DFT results

formula  space group  case  observed  functional  remark  result
tin triphosphide  R3̄m  -  volume 20.65 Å³/atom (diffraction)  optB88-vdW  -  volume 21.9 Å³ per atom
In4ScAlN6  P3m1  -  -  LDA  -  calculated bandgap 0.69 eV
TaNbO5  Pm  +2% uniaxial strain along [100]  -  PBEsol  -  strain energy per atom 3.757 meV per atom; tension-positive uniaxial stress 4.442 GPa
RuMnO₄  Cmmm  -  -  PBE  doubtful  volume 10.1 Å³ per atom